Task: estimate the DFT-HSE06 result for VMo₂Si₃C₆ (P3m1) (+3% uniaxial strain along [1-100]).
Answer: theoretical band gap 0.00 eV

As measured, unstrained V2O5 (orthorhombic alpha-V2O5, Pmmn) has an optical gap of 2.47 eV (powder, UV-Vis absorption).
Q: What does revPBE0 give for shcherbinaite (V₂O₅) (+0.75% shear strain between [010] and [001])?
A: The theoretical band gap is 4.02 eV.

Task: estimate the DFT-PBEsol result for Zr₄Te₅S (C2/m) (+3% biaxial strain in the (010) plane).
Answer: theoretical band gap 0.00 eV

Task: estimate the PBEsol+D3(BJ) result for Rb₂Al₂Se₃S (P1) (at 2 GPa).
Answer: theoretical band gap 2.98 eV

Task: estimate the r2SCAN+D3(BJ) result for Ge₂S₃Se (Pm).
Answer: theoretical band gap 0.43 eV

Task: estimate the WC result for TaNi6Sb (P4/mmm).
Answer: theoretical band gap 0.00 eV

Q: What does DFT-HSE06 give for MoRh₆Ga (P4/mmm) (+2.4% uniaxial strain along [100])?
A: The theoretical band gap is 0.00 eV.

Q: What does DFT-r2SCAN give for Sr₄PbSnS₆ (C2/m)?
A: The theoretical band gap is 2.09 eV.

Q: What does r2SCAN+rVV10 give for C₁₄H₁₄N₄S₄ (P1̄) (remark: doubtful: the gap is so narrow that the bands may be crossed or inverted)?
A: The theoretical band gap is 0.10 eV.

Q: What does DFT-HSE06 give for PbMnMgF6 (P312)?
A: The theoretical band gap is 4.81 eV.

Task: estimate the SOGGA11-X result for CSe₂ (P4₂/mnm) (at 4 GPa).
Answer: theoretical band gap 3.66 eV

As measured, unstrained Y2O3 (Ia-3) has a band gap of 5.6 eV (approximate value).
Q: What does AM05 give for A-type Y₂O₃ (P3̄m1) (-3.6% uniaxial strain along [1-100])?
A: The theoretical band gap is 4.15 eV.